{"formula": "CuFe", "sg": "I4₁/amd, no. 141", "measured": "CuFe (alloy, Fm-3m): saturation moment per atom 1.162 μB (0 K, saturation magnetization)", "xc": "PBE", "net spin moment [μB per atom]": 1.2}
{"formula": "PdCo", "sg": "P6̄m2, no. 187", "case": "keeping the CoCu lattice", "measured": "unstrained PdCo (alloy, Fm-3m): saturation moment per atom 1.165 μB (magnetic induction)", "xc": "PBEsol", "net spin moment [μB per atom]": 1.0}
{"formula": "Nb₂Fe₂SrO₉", "sg": "Aea2, no. 41", "xc": "r2SCAN", "net spin moment [μB per atom]": 0.0}
{"formula": "NbVO₄", "sg": "P4̄m2, no. 115", "xc": "HSE03", "net spin moment [μB per atom]": 0.3}
{"formula": "MnPbO4", "sg": "Cmmm", "xc": "mBJ", "net spin moment [μB per atom]": 0.5}
{"formula": "CrMoSr₂O₆", "sg": "P4/mmm, no. 123", "xc": "PBE", "remark": "not the ground state", "net spin moment [μB per atom]": 0.2}
{"formula": "MnMgS₂", "sg": "C2/m, no. 12", "case": "sheared by +1.5% between the [001] and [010] axes", "xc": "PBE", "net spin moment [μB per atom]": 0.0}
{"formula": "MoVNbHfO₈", "sg": "Pmmm, no. 47", "xc": "PBEsol", "net spin moment [μB per atom]": 0.3}
{"formula": "FeMoP", "sg": "Pnma, no. 62", "xc": "PBE", "net spin moment [μB per atom]": 0.0}
{"formula": "HfFe₂SrO₆", "sg": "R3, no. 146", "case": "(0001) plane strained biaxially by +3%, remaining dimensions unchanged", "xc": "r2SCAN", "net spin moment [μB per atom]": 0.0}
{"formula": "CoNiO2", "sg": "P2/m", "case": "+1.6% biaxial strain in the (100) plane", "xc": "AM05", "net spin moment [μB per atom]": 0.0}
{"formula": "weberite-type CrMgNa₂F₇", "xc": "PBE+U", "net spin moment [μB per atom]": 0.3}